Calculated properties

In experiments on Fe2O(BO3) (P21/c), the volume is 9.83 Å³/atom (diffraction). r²SCAN+U predicts that Fe2O(BO3) [P21/c] has a volume of 10.0 Å3/atom.
r²SCAN+rVV10 predicts that As1 Ga4 P4 Tl1 [R3m, No. 160] has a volume of 21.8 Å3/atom.
r2SCAN predicts that Cs2Mn3FeSb4 [Cmme] has a volume of 31.2 Å3/atom.
r2SCAN predicts that B2 Ni1 Sc1 [Pnma, No. 62] has a volume of 10.3 Å3/atom.
r2SCAN predicts that Ir5 Si3 [Cmcm, No. 63] has a volume of 14.0 Å3/atom.
As measured, Br3 Mo1 (Pmmn) has a volume of 28.53 Å³/atom (diffraction). r²SCAN+rVV10 predicts that Br3 Mo1 [P-62m, No. 189] has a volume of 28.7 Å3/atom.
r2SCAN predicts that Sr2La2Fe4O11 [Amm2] has a volume of 12.6 Å3/atom.
r²SCAN+U predicts that Cr1 F1 O4 S1 [C2/c, No. 15] has a volume of 11.4 Å3/atom.
r2SCAN gives O4 Si1 Ti1 [F-43m, No. 216] a volume of 20.5 Å3/atom.
r²SCAN+rVV10 gives B1 Y1 [R-3m, No. 166] a volume of 17.1 Å3/atom.
HSE06 predicts that Cl2 Li4 O3 Pb2 [C2/m, No. 12] has a volume of 17.6 Å3/atom.
Measurements on Al1 Cs1 F4 (P-62m) find a volume of 16.12 Å³/atom (diffraction). PBE gives Al1 Cs1 F4 [C2/c, No. 15] a volume of 22.8 Å3/atom.
Experiment gives Ba2NiMoO6 (Fm-3m) a volume of 13.03 Å³/atom (diffraction). PBE predicts that double perovskite Ba2NiMoO6 has a volume of 13.3 Å3/atom.
HSE06 gives Cs2LiFeF6 [P-3m1] a volume of 17.9 Å3/atom.
PBE predicts that Al2 Co1 Li1 [P4/mmm, No. 123] has a volume of 13.2 Å3/atom.
r2SCAN gives ordered Rb0.5K0.5Fe2S3 [Amm2, No. 38] a volume of 23.6 Å3/atom.